Q: What does DFT (PBE) give for Ca2TiSnO6 in Amm2?
A: The electron effective mass m* is 1.12 m₀.

Task: estimate the revPBE result for HfTiO4 in P-4m2.
Answer: theoretical lowest direct band-gap energy E_dir 2.413 eV

Task: estimate the DFT (PBEsol) result for Sr3HfSn2O9 in P4/mmm.
Answer: theoretical band gap 1.96 eV

Q: What does PBE0@PBE give for AlGaAs₂ in P3m1, no. 156?
A: The theoretical band gap is 2.19 eV.

Q: What does PBE+D3 give for PbHgBa in C2/m, no. 12 (under biaxial strain of +4.5% in the (001) plane) (remark: doubtful)?
A: The near-Fermi-level density of states (DOS, window half-width ≈ 0.2 eV) is 0.298 states/eV per atom.

Q: What does DFT (r2SCAN) give for AgPtRu₂ in P3m1, no. 156 (under biaxial strain of +1.5% in the (0001) plane) (remark: doubtful)?
A: The E_strain is 9.442 meV atom⁻¹.

Task: estimate the HSE06@PBE result for Ga2AlAs3 in P3m1 (on the lattice of Ga2AlP3).
Answer: theoretical band gap 1.74 eV

Q: What does DFT (PBEsol) give for Cd2PI in P3m1 (+2% uniaxial strain along [11-20])?
A: The E_strain is 1.638 meV atom⁻¹ and the stress along the uniaxial loading direction (positive for tension) is 0.910 GPa.

Q: What does GW (G₀W₀@PBE) give for GaScY₂N₄ in P2/m, no. 10?
A: The theoretical lowest direct band-gap energy E_dir is 1.064 eV.

Task: estimate the GLLB-SC result for Al₂PAs in P3m1, no. 156 ((0001) biaxial strain, ε_∥ = +3%, ε_⊥ = 0).
Answer: theoretical lowest direct band-gap energy E_dir 2.852 eV

In experiments on unstrained TiO2 (anatase, I41/amd), the electron mass is 1 m_e (single crystal).
Task: estimate the DFT (r2SCAN) result for TiO₂ in P3₁21, no. 152 ([112̄0] axis strained uniaxially by +1%).
Answer: electron effective mass m* 1.21 m₀

In experiments on NiRbCl3 (P63/mmc), the volume is 24.74 Å³/atom (diffraction).
Q: What does DFT (r2SCAN) give for hexagonal perovskite NiRbCl₃?
A: The mean atomic volume is 24.7 A^3/atom.

Task: estimate the DFT (PBEsol) result for Zn₄HfLa₂Ca in R3̄m, no. 166 ([0001] axis strained uniaxially by +1%).
Answer: near-Fermi-level density of states (DOS, window half-width ≈ 0.2 eV) 0.963 states/eV per atom, E_strain 0.498 meV atom⁻¹ and stress along the uniaxial loading direction (positive for tension) 0.798 GPa

Task: estimate the PBEsol0 result for Al₄As₃Sb in Pmm2, no. 25 (under biaxial strain of -0.8% in the (100) plane).
Answer: theoretical band gap 2.26 eV

Q: What does DFT (PBE) give for a 2D sheet of Ge₂SSe (remark: doubtful)?
A: The conduction band minimum below the vacuum level is 3.26 eV.

In the lab, AgTi2 (I4/mmm) shows a = 2.96, c = 11.85 Å (MoSi2 type (C11b), converted to the accepted unit cell).
Task: estimate the DFT (PBEsol) result for AgTi₂ in I4/mmm, no. 139.
Answer: lattice constant a 2.892 angstrom, cell length c 11.87 angstrom, density 6.811 g/cm3, mean NN distance 2.806 angstrom, minimum first-shell distance around Ti 2.766 angstrom and longest Ti–X distance (X = first-shell neighbor) 2.892 angstrom

Task: estimate the DFT (PBE) result for SnIn₂Bi₃Au₃ in P3m1, no. 156 (under biaxial strain of +2% in the (0001) plane).
Answer: lattice constant a 4.922 angstrom, cell length c 11.94 angstrom, density 10.38 g/cm3, mean NN distance 2.935 angstrom, minimum first-shell distance around Au 2.816 angstrom and longest Au–X distance (X = first-shell neighbor) 3.162 angstrom

Task: estimate the PW91 result for PbSiC₂ in P3m1, no. 156.
Answer: theoretical lowest direct band-gap energy E_dir 0.697 eV

Task: estimate the PET-OMAD-S (machine-learned potential) result for LiAlPI in R3m (remark: without LO-TO splitting).
Answer: top zone-centre optical mode 540 cm⁻¹

Task: estimate the WC result for SnCdCu₂O₄ in P3̄m1, no. 164 (under biaxial strain of +3.6% in the (0001) plane).
Answer: near-Fermi-level density of states (DOS, window half-width ≈ 0.2 eV) 0.595 states/eV per atom and maximum atom-resolved spin moment 0.000 μ_B

Experiment gives SnS (Fm-3m) a volume of 24.39 Å³/atom (diffraction).
Q: What does optB88-vdW give for rock-salt SnS in Fm-3m?
A: The mean atomic volume is 25.7 A^3/atom.

Task: estimate the DFT (PBE) result for Zn₅Cd₃S₅Se₃ in Cm, no. 8 (+1.6% [010] uniaxial strain, lateral dimensions fixed).
Answer: electron effective mass m* 0.12 m₀

Q: What does DFT (PBEsol) give for Ir5Co3Al8 in Pmmm?
A: The density is 11.13 g/cm3, the mean NN distance is 2.510 angstrom, the lattice constant a is 2.939 angstrom, the lattice parameter b is 5.876 angstrom, the cell length c is 11.70 angstrom and the average distance from the Ir site to its first coordination shell is 2.659 angstrom.

Q: What does DFT (r2SCAN) give for Pb2SrIrO6 in Fm-3m (remark: doubtful: it includes the strain energy of another functional's geometry)?
A: The ΔH_f is -1.33 eV/atom.